First-principles data

gallium zinc oxide (amorphous, 1 Ga per 2 Zn), Zn atom (bonded to 3 O; to 4 O without the defect; 2.74 Å from the defect) at an O vacancy (charge +2; the missing O was bonded to 1 Ga and 3 Zn; nearest metals Zn at 2.5 Å, Zn at 2.7 Å, Zn at 2.8 Å, Zn at 2.9 Å and Ga at 3.0 Å) by DFT (r2SCAN) (remark: not checked against measurements; a learned potential made the glass; includes a lasting rearrangement of the glass; without the cell's charged background, about 0.2 eV higher per unit of positive charge; with the core hole its sign may differ) => Zn 1s XPS binding energy shift (initial-state approximation) referenced to the mean of all Zn sites in the defect-free film 0.82 eV, defect-induced initial-state shift in the Zn 1s binding energy of the same atom 0.52 eV
monoclinic HfO2 (P21/c), Y on Hf's site next to interstitial H, net spin 0 μB at charge 0 and 1 μB at charge -1 by DD-r2SCAN (remark: one charge is never the lowest (negative U); the host also self-traps holes; such values missed their lab check) => Eem for hole capture at q = -1 (vertical, if radiative) 4.99 eV
Al (Fm-3m), titanium atoms randomly occupying aluminum lattice sites, N_defects/N_sites = 12.0/100, static ions, directional average by LDA + Kubo-Greenwood on PBEsol geometries => residual (zero-temperature) resistivity 67.6 micro-ohm cm, residual resistivity per unit defect concentration 5.6 μΩ cm per % of sites
loss of a C atom from CHC* to the Al/Ru-terminated RuAl(110) surface, leaving CH* + C* by r2SCAN+rVV10//rev-vdW-DF2 (remark: the same calculation in rev-vdW-DF2 missed its lab check; the slab's lower magnetic state isn't used) => intrinsic activation energy of the surface step, from the adsorbed reactant 1.16 eV
reaction CH3C* → CH3* + C* on Al-terminated D023-ZrAl3(110) by RPBE//rev-vdW-DF2 => intrinsic activation energy of the surface step, from the adsorbed reactant 1.43 eV
AlMe2(OiPr) adsorbed on a free monolayer of WSe2, adsorbed without dissociation, 0.66/nm² by rev-vdW-DF2//r2SCAN+rVV10 (remark: not checked against measurements; counts from the monomer, though the vapour can be largely dimers) => E_ads (negative for stable adsorption) -0.60 eV
baddeleyite (ZrO2), yttrium substituting for zirconium adjacent to scandium substituting for zirconium (Y_Zr–Sc_Zr), charge -1, spin 1/2, about C1 symmetry, nucleus: O with 2 Zr at 2.00 to 2.12 Å and 1 Y at 2.17 Å, 2.9 Å from the atom with the most spin by PBEsol on HSE06 geometries (remark: this charge is never the stable one) => ¹⁷O isotropic hyperfine coupling constant -4.37 MHz, anisotropic ¹⁷O hyperfine coupling constant b (A∥ = a + 2b) -7.94 MHz, e²qQ/h for ¹⁷O -1.07 MHz, spin-up minus spin-down electron count in the atom's Voronoi cell 0.051 electrons
CHC adsorbed on Ir(100), surface cell area 1.19 nm² by rev-vdW-DF2 => Φ(θ = 6.7 nm⁻²) 3.80 eV, q_Bader per adsorbate (average, 6.7 nm⁻²) -0.45 e, Φ(θ = 7.6 nm⁻²) 3.60 eV, q_Bader per adsorbate (average, 7.6 nm⁻²) -0.45 e, Φ(θ = 8.4 nm⁻²) 3.64 eV, q_Bader per adsorbate (average, 8.4 nm⁻²) -0.44 e
transition state of the gas-phase protolysis Nb(N(CH3)2)5 + N2H4 → Nb(N(CH3)2)4(NH2NH) + HN(CH3)2, on the singlet surface by ωB97X-D3(BJ) => magnitude of ν_imag 1341 cm-1, sum of Hirshfeld charges on the atoms of the first reactant 0.04 e
ZB GaAs, gallium vacancy defect adjacent to tellurium substituting for arsenic (Vac_Ga–Te_As), charge 0, spin 1, about C3v symmetry, nucleus: As with 3 Ga at 2.44 to 2.46 Å, with the most spin, mean of 3 alike by r2SCAN on HSE06 geometries (remark: the ground state is unsure; probably depends on the cell's size) => spin-up minus spin-down electron count in the atom's Voronoi cell 0.316 electrons
SiO2 (P42/mnm), structure type: rutile by DFT (r2SCAN) => a-axis lattice constant 4.186 angstrom, c-axis lattice parameter 2.670 angstrom [lab value: a = 4.179, c = 2.665 Å (powder)]
MoCl5 adsorbate on the clean (110) face of rutile-structured TiO2, coverage 0.87 per nm², reacted: split into MoCl3 (on O and Ti) and 2 × Cl (on Ti), 2 Mo-Cl bonds opened by HSE06-D3//r2SCAN+rVV10 (remark: not checked against measurements; depends on the slab's thickness; other products may be lower) => reaction energy for chemisorption from the gas, with reaction at the surface (negative = exothermic) -3.40 eV